* SnMoS2Se2 [P-6m2]: SCAN (remark: doubtful: so small a gap may close between the k-points) theoretical band gap 0.1 eV
* ordered CdS0.5Se0.5 [R-3m]: GGA-PBE volume 22 Å³/atom
* Cd5Zn5S2Se8 [Cm]: GGA-PBE electron effective mass 0.08 m0
* RuFe2Ni [P4/mmm], +3% uniaxial strain along [001]: GGA-PBEsol DOS near EF (about ±0.2 eV) 1.480 states/eV per atom, average Fermi velocity 2.013 10⁵ m/s, spin polarisation of the electronic states near the Fermi level -19.69 %, largest on-site spin moment 2.334 μ_B, applied uniaxial stress (σ > 0 for tension) 4.117 GPa
* CrMoC2 [R-3m]: GGA-PBE DOS near EF (about ±0.2 eV) 0.505 states/eV per atom, average Fermi velocity 3.718 10⁵ m/s, spin polarisation of the electronic states near the Fermi level 30.11 %, largest on-site spin moment 1.845 μ_B
* CoNiIn5Sn [P4mm], at 1.5 GPa: GGA-PBEsol cell parameter a 3.058 Å, unit-cell edge length c 16.94 Å, volumetric mass density 8.496 g/cm3, average nearest-neighbor distance 2.777 Å, mean Ni-site bond distance (CN = 12) 2.820 Å
* marcasite-type FeSe2: WC volume 16 Å³/atom; vs measured: volume = 16.51 Å³/atom (148 K, diffraction)
* WMoS2Se2 [P3m1]: LDA ΔHf -0.9 eV atom⁻¹